1. Na<sub>2</sub>YAuCl<sub>6</sub> (Fm-3m, No. 225): DFT-HSE06 computed E<sub>g</sub> 3.2 eV
2. Ga4AlP5 (R3m): PET-MAD-S 1.6 (machine-learned potential) volume per atom 20 Å³ per atom
3. ordered AlP<sub>0.25</sub>As<sub>0.75</sub> (Pmm2, No. 25), +3% biaxial strain in the (001) plane, other dimensions held: DFT-PBEsol harmonic mean of the directional hole effective masses 0.240 m_e, strain energy 19.75 meV per atom, average in-plane normal stress (+ tensile, − compressive) 4.507 GPa
4. CdInAlO<sub>4</sub> (R3m, No. 160), +0.75% biaxial strain in the (0001) plane: LAK effective mass of electrons 0.27 m_e
5. CoBC (P-6m2, No. 187): WC computed E<sub>g</sub> 0.0 eV
6. BiGaO<sub>3</sub> (R-3, No. 148): HSE06@PBE computed E<sub>g</sub> 4.1 eV
7. high tridymite (SiO<sub>2</sub>), -2% uniaxial strain along [1-100]: DFT-PBEsol volume per atom 17 Å³ per atom; vs observed: unstrained SiO2 (P63/mmc): volume 15.23 Å³/atom (diffraction)
8. C15 SrPt<sub>2</sub>, on the lattice of BaPt2: DFT-r2SCAN incompressibility 88 GPa
9. L21 Ru<sub>2</sub>FeSi: SevenNet-l3i5 (machine-learned potential) formation energy per atom -0.4 eV/atom
10. TiSe<sub>2</sub>O<sub>6</sub> (P2<sub>1</sub>/c, No. 14), +3% biaxial strain in the (100) plane: r²SCAN+D3(BJ)-ATM strain energy 4.894 meV per atom, average in-plane normal stress (+ tensile, − compressive) 1.691 GPa
11. TiHfCN (R3m, No. 160): rev-vdW-DF2 near-Fermi-level density of states (DOS, window half-width ≈ 0.2 eV) 0.309 states/eV per atom, Fermi velocity averaged over the Fermi surface 6.356 10⁵ m/s
12. antifluorite Li<sub>2</sub>O, -1.6% biaxial strain in the (111) plane: DFT-PBEsol (remark: without LO-TO splitting) highest optical phonon frequency at Γ 553 cm^-1; vs observed: unstrained Li2O (antifluorite, Fm-3m): highest zone-centre phonon 520 cm⁻¹ (powder, Raman spectroscopy)
13. CrFeNiCu (P4mm, No. 99): optB86b-vdW near-Fermi-level density of states (DOS, window half-width ≈ 0.2 eV) 1.032 states/eV per atom, Fermi velocity averaged over the Fermi surface 2.488 10⁵ m/s, spin polarization near E<sub>F</sub> -22.47 %, maximum local spin moment 2.278 μB
14. PbCd<sub>3</sub>S<sub>2</sub>Se<sub>2</sub> (Cm, No. 8), -1% biaxial strain in the (100) plane: DFT-PBEsol lattice parameter a 15.79 Å, cell parameter along the b axis 4.210 Å, c 7.380 Å, calculated density 5.634 g/cm^3, mean nearest-neighbour distance 2.600 Å, min. Se–1NN distance 2.603 Å
15. KTiPBr<sub>2</sub> (P-6m2, No. 187): PET-MAD-S 1.6 (machine-learned potential) lowest zone-center optical phonon frequency (negative if imaginary) 77.65 cm^-1
16. ordered Ga<sub>0.5</sub>Al<sub>0.5</sub>N (P3m1, No. 156), P3m1 order with 50% unlike pairs: HSE06@PBE computed E<sub>g</sub> 4.2 eV
17. Al<sub>6</sub>AsP<sub>2</sub>Sb<sub>3</sub> (Cm, No. 8), +0.8% uniaxial strain along [001]: DFT-PBE distance from phosphorus to the furthest atom in its first coordination sphere 2.482 Å, average strain perpendicular to the loading direction -0.205 %
18. ordered Si<sub>0.5</sub>Sn<sub>0.5</sub> (Pm-3m, No. 221), at 2 GPa: DFT-r2SCAN volume per atom 20 Å³ per atom
19. ordered LiTa<sub>0.5</sub>Nb<sub>0.5</sub>O<sub>3</sub> (P4/m, No. 83): DFT-PBEsol lowest zone-center optical phonon frequency (negative if imaginary) -199.4 cm^-1
20. PbSrZr<sub>2</sub>O<sub>6</sub> (Cmmm, No. 65): PBE0@PBE computed E<sub>g</sub> 5.0 eV
21. Mg<sub>5</sub>ZnO<sub>6</sub> (P2/m, No. 10), +0.75% shear strain between [001] and [100]: PET-OMat-S (machine-learned potential) strain energy 0.163 meV per atom, shearing stress 0.706 GPa
22. CSiO<sub>4</sub> (P2<sub>1</sub>, No. 4): LDA+U effective mass of electrons 0.74 m_e
23. Ca<sub>3</sub>Ga (Fm-3m, No. 225): DFT (LDA) lowest zone-center optical phonon frequency (negative if imaginary) 84.20 cm^-1
24. ScAlN2 (P4/mmm), +0.8% biaxial strain in the (110) plane: DFT-PBE (remark: without LO-TO splitting) highest optical phonon frequency at Γ 599 cm^-1
25. ordered Hf<sub>0.75</sub>Zr<sub>0.25</sub>O<sub>2</sub> (Pmm2, No. 25): PET-OMat-S (machine-learned potential) volume per atom 11 Å³ per atom
26. ordered Ga<sub>0.5</sub>Al<sub>0.5</sub>P (R3m, No. 160), -3% biaxial strain in the (0001) plane: DFT-PBEsol volume per atom 20 Å³ per atom
27. Ba3Ti2SnO9 (Cm): MACE-MPA-0 (machine-learned potential) lowest zone-center optical phonon frequency (negative if imaginary) 59.61 cm^-1
28. defect chalcopyrite HgAl<sub>2</sub>Te<sub>4</sub>, at 1 GPa: DFT (LDA) effective mass of electrons 0.25 m_e
29. ZrTa<sub>3</sub>Nb<sub>4</sub>N<sub>8</sub> (P3m1, No. 156), +1% biaxial strain in the (0001) plane: DFT-r2SCAN near-Fermi-level density of states (DOS, window half-width ≈ 0.4 eV) 0.227 states/eV per atom, strain energy 4.783 meV per atom, average in-plane normal stress (+ tensile, − compressive) 7.234 GPa
30. Ti3Ir3GeSi2 (P-62m): PET-OMat-S (machine-learned potential) incompressibility 200 GPa
31. Ti3PtSi4 (P21/m): PET-MAD-S 1.6 (machine-learned potential) lowest zone-center optical phonon frequency (negative if imaginary) 45.05 cm^-1
32. ZrC (P6<sub>3</sub>mc, No. 186): MS2 (remark: doubtful) near-Fermi-level density of states (DOS, window half-width ≈ 0.2 eV) 0.058 states/eV per atom